First-principles data

LDA run on Nb3WCN3 in P3m1, B substituting for N (site 1 of 3), 1 in 12 finished: electronic DOS in a window of about ±0.4 eV centered on the Fermi energy = 0.261 states/eV per atom
PET-MAD-S 1.6 (machine-learned potential) run on (110)-oriented MgSnSr2 surface in Fm-3m, No. 225, film thickness 17.0 Å finished: surface energy σ = 0.52 J m-2
vdW-DF2 run on AsP3 in P-1, No. 2 finished: volume per atom = 24.1 Å^3/atom
MACE-MPA-0 (machine-learned potential) run on La2Cu2Al3Ga3 in C2 finished: G_H = 49.62 GPa, E_Hill = 121.8 GPa, highest phonon frequency at q = 0 for the cell used in the calculation = 293.3 cm-1, LaCuGa3–LaCuAl3 mixing energy (I4mm endmembers as reference) = -28.68 meV atom⁻¹, Hill-averaged Poisson ratio = 0.227, v_L (polycrystal) = 4.876 km/s
r²SCAN run on Ag2Cu7 in C2/m, No. 12, neutral Cu vacancy defect (Vac(Cu)) (next to 3 Ag and 9 Cu), cell size N_atoms = 27 finished: electronic DOS in a window of about ±0.4 eV centered on the Fermi energy = 0.288 states/eV per atom
r2SCAN+rVV10 run on CrLa2O6 in C2/c, No. 15, N substitutional on O (N(O)) (site 3 of 3), 1 of 24 replaced finished: computed largest spacing between adjacent energy levels near the Fermi level = 1.295 eV, computed occupied-unoccupied gap = 1.295 eV [lab value: undoped CrLa2O6 (C2/c): band gap 2.39 eV (powder, diffuse reflectance absorption edge)]
HSE06 run on BiC4Y8 in C2/m, No. 12, neutral interstitial Y (Y(i)), cell size N_atoms = 26 finished: electronic DOS in a window of about ±0.4 eV centered on the Fermi energy = 0.577 states/eV per atom
PBEsol run on TaCo2Al in Fm-3m, Mn substituting for Ta, 1 in 8 finished: electronic DOS in a window of about ±0.4 eV centered on the Fermi energy = 0.530 states/eV per atom, spin polarisation of the electronic states near the Fermi level = 12.65 %, M_tot per cell = 17.79 μ_B, maximum spin magnetic moment on a single atom = 3.249 μ_B